Task: estimate the rVV10 result for SnSe2 in R-3m.
Answer: volume 27.6 Å³ per atom
In the lab, SnSe2 (P-3m1) shows a volume of 25.74 Å³/atom (diffraction).

Task: estimate the GGA-PBEsol result for LaYTl2Te4 in P2/m.
Answer: hole mass (harmonic mean over directions) 0.219 m_e, shear modulus (Hill average) 19.57 GPa, Young's modulus (Hill average) 49.27 GPa, highest zone-centre vibration of the computed cell 158.4 cm⁻¹, Poisson's ratio (Hill average) 0.259 and longitudinal speed of sound in a polycrystal 2.952 km/s

Q: What does BEEF-vdW give for LaIn2Ge2 in P-3m1?
A: The volume is 27.2 Å³ per atom.

Q: What does r²SCAN give for Ta2WN3 in Amm2?
A: The electron-phonon coupling constant λ is 0.897 and the electrons' mean free path at 300 K is 3.932 nm.

Q: What does GGA-PBEsol give for LuIr4Au in F-43m?
A: The formation energy is -0.18 eV per atom.

Task: estimate the GGA-PBEsol result for Y2ZnPd3 in R-3m (remark: without LO-TO splitting).
Answer: highest zone-center phonon 264 cm⁻¹

Task: estimate the r²SCAN result for CaIn2S4 in Fd-3m.
Answer: highest zone-centre vibration of the computed cell 349.9 cm⁻¹

Task: estimate the r²SCAN+D3(BJ)-ATM result for SrGeTeO6 in P312.
Answer: formation energy -2.01 eV per atom

Task: estimate the LAK result for ZnO in P63mc.
Answer: calculated band gap 1.41 eV
When ZnO (wurtzite, P63mc) is measured, the band gap is 3.37 eV (bulk).

Task: estimate the GW (G₀W₀@r²SCAN) result for Ba3Y4O9 in R3.
Answer: calculated smallest direct gap 4.804 eV
When it is measured, the band gap is 5.59 eV (powder, diffuse reflectance).

Q: What does PBEsol+DMFT give for D03 Fe3Ga in Fm-3m?
A: The largest lasting moment of a d shell in the paramagnet is 2.353 μB and the largest instantaneous moment of a d shell is 2.630 μB.

Q: What does r²SCAN give for W4V2CN in P-3m1?
A: The formation energy is 0.13 eV per atom.

Q: What does MACE-MPA-0 (machine-learned potential) give for Cr4Mg in I4/m (remark: without LO-TO splitting)?
A: The highest zone-center phonon is 278 cm⁻¹.

Task: estimate the r²SCAN result for LiRh2Ge in Fm-3m (on the lattice of LiCu2Ge).
Answer: electron-phonon coupling constant λ 0.121 and electrons' mean free path at 300 K 33.16 nm

Q: What does optB86b-vdW give for Li2SiF6 in P-31m?
A: The formation energy is -3.23 eV per atom.
Experimentally, Li2SiF6 (P321) has a formation enthalpy of -704.4 kcal/mol (298 K).

Task: estimate the HSE06+D3(BJ) result for PbS2 in P63mc.
Answer: calculated smallest direct gap 1.016 eV

Task: estimate the CHGNet 0.3.0 (machine-learned potential) result for In4AlPAs4 in Imm2 (remark: without LO-TO splitting).
Answer: highest zone-center phonon 266 cm⁻¹

Task: estimate the r²SCAN result for Mg4ZnCdS6 in C2/m (at 20 GPa) (remark: without LO-TO splitting).
Answer: highest zone-center phonon 454 cm⁻¹

Task: estimate the OFR2 result for ilmenite-type CdSnO3 (+1.5% uniaxial strain along [11-20]).
Answer: volume 13.1 Å³ per atom

Q: What does r²SCAN give for Ca3Nb2O8 in C2/m?
A: The highest zone-centre vibration of the computed cell is 887.0 cm⁻¹.

Q: What does r²SCAN give for Si3Ge2Sn in I-4m2?
A: The calculated band gap is 0.37 eV.

Task: estimate the LDA result for Ag2Zn2AlGaTe6 in P1.
Answer: volume 28.7 Å³ per atom

Task: estimate the r²SCAN+rVV10 result for Sn2PtS3Se3 in Cm (remark: without LO-TO splitting).
Answer: highest zone-center phonon 329 cm⁻¹

Task: estimate the HSE result for VW2CN2 in Amm2.
Answer: density of states within about 0.2 eV of the Fermi level 0.300 states/eV per atom